According to a learned potential, on slabs that it relaxed and DFT didn't, trigonal Zr<sub>2</sub>CH in P3m1, no. 156 (face: (0 0 1)) has an area-weighted surface energy of the Wulff shape (MLIP-relaxed slabs, no DFT relaxation) of 1.89 J/m2, a percentage area of the dominant form in the equilibrium habit, from slabs optimised with a machine-learned interatomic potential and not DFT of 67 %, a Wulff shape flatness (MLIP-relaxed slabs, no DFT relaxation) of 1.4, an equilibrium morphology elongation (slabs optimised with an ML potential, not with DFT) of 1, a Wulff shape sphericity (MLIP-relaxed slabs, no DFT relaxation) of 0.85 and an A({001})/A<sub>total</sub> in the Wulff construction (slabs relaxed by MLIP only, not DFT) of 28 %.
At the r²SCAN level, Tm3Cu4Si4 in Immm shows a crystal density of 8.19 g/cc, a formation energy with respect to competing phases of -11 meV atom⁻¹ and a D(E<sub>F</sub>) of 0.20 per eV per atom.
At the PET-OMATPES, in a cluster expansion on structures that the potential relaxed and DFT didn't level, orthorhombic BaNi<sub>2</sub>Si<sub>2</sub> in Cmcm, no. 63 (pair: Ni Si) shows a fraction of antisite defects at 1000 K (ML potential cluster expansion) of 0.0 % and a chemical ordering energy from a cluster expansion fitted to a machine-learning potential of 344 meV atom⁻¹.
According to PBEsol, Sb in Ag at 300 °C has a migration barrier for solute–vacancy exchange of 0.509 eV.
At the DFT code (PBEsol) level, Si: silicon with 1 C, 2 O and 2 H added, structure 25d58e shows an E<sub>rel</sub> (start = 0) of -6.96 eV.
According to PBEsol, Rh4Ir2AsP2 in I4mm has a cell volume per atom of 14.3 Å3/atom.
According to BEEF-vdW, YNiIn in P-62m has an E<sub>form</sub> of -0.51 eV atom⁻¹.
At the r²SCAN level, the (0001) surface of CsPd2Ag in R-3m (another cut) shows a surface energy σ of 0.43 J/m2.
According to VASP (PBEsol), Pd Σ11(113) with B has an excess energy per unit grain boundary area of 0.078 J/m2, a GB embrittlement potency of -0.350 eV per solute, a segregation energy for the most loosely bound solute of -0.681 eV and a grain boundary excess volume per unit area of 0.261 Å.
At the r²SCAN level, Zn2SiO4 in Fddd shows a crystal density of 3.89 g/cc, a formation energy with respect to competing phases of 61 meV atom⁻¹ and a cohesive energy per atom of 4.91 eV atom⁻¹. In experiments on Zn2SiO4 (willemite, R-3), the density is 4 g/cm³.
According to r²SCAN, a (001) slab of tetragonal cupric selenide in P4/nmm, no. 129 has a surface energy σ of 0.13 J/m2.
At the HSE06 multiphonon capture (equal parabolas, linear coupling) plus radiative capture level, calcium complexed with oxygen in Al<sub>16</sub>Ga<sub>18</sub>In<sub>2</sub>N<sub>36</sub> shows a log₁₀ of the hole capture coefficient C<sub>p</sub> of -6.95 cm³/s.
According to r²SCAN, tetragonal ScRh<sub>2</sub>Ge in I4/mmm, no. 139 has a calculated band gap of 0.00 eV.
According to r²SCAN, Ba2AlNbO6 in Fm-3m has a hole self-trapping energy of 0.30 eV and a separation between the STH level and the top of the valence band of 1.19 eV.
According to r²SCAN, cubic ThRu<sub>3</sub>C in Pm-3m, no. 221 has an E<sub>form</sub> of -0.30 eV atom⁻¹.
According to r²SCAN, BaPd2Ga2 in P21/c has an E<sub>form</sub> of -0.74 eV atom⁻¹.
According to optB86b-vdW, hexagonal KAs<sub>4</sub>O<sub>6</sub>I in P6/mmm, no. 191 has a crystal density of 4.21 g/cc and a formation energy with respect to competing phases of -46 meV atom⁻¹.
According to PBE, a (10-10) slab of hexagonal ThAg<sub>2</sub> in P6/mmm, no. 191 has a WF of 4.23 eV.
At the DFT code (r2SCAN) level, MoS2, doped with 10^20.5 cm⁻³ Ta, grown at 900 °C with anion share 0.6 shows a log₁₀ of the free-hole density n<sub>h</sub> in cm⁻³ of 20.50, a solid solubility as log10(atoms/cm³) of 20.75 and a supersaturation Δμ of -0.163 eV.
At the r²SCAN level, tetragonal PuNiSi<sub>3</sub> in I4mm, no. 107 shows a magnetic moment per atom of 1.04 μB per atom.
At the DFT code (r2SCAN) level, CuGaO2, doped with 10^16.6 cm⁻³ Mg, grown at 880 °C with anion share 1 and copper share 1 shows an acceptor level E<sub>A</sub> of 0.452 eV.
According to VASP (PBEsol with hybrid band edges), Na-doped SnS (10^18.6 cm⁻³) grown at 300 °C with an anion share of 1 has a log₁₀ of the free-hole density n<sub>h</sub> in cm⁻³ of 18.64, an acceptor level E<sub>A</sub> of 0.00140 eV and a supersaturation Δμ of -0.266 eV.
At the r2SCAN+rVV10 level, Na3ScBr6 in P-31c shows a cell volume per atom of 29.0 Å3/atom. In the lab, it shows a volume of 29.78 Å³/atom (diffraction).
At the DFT code (PBEsol) level, SiC: 4H-SiC with 1 B and 1 N added, and 1 C removed, structure cd8cce shows an E<sub>rel</sub> (start = 0) of -1.76 eV.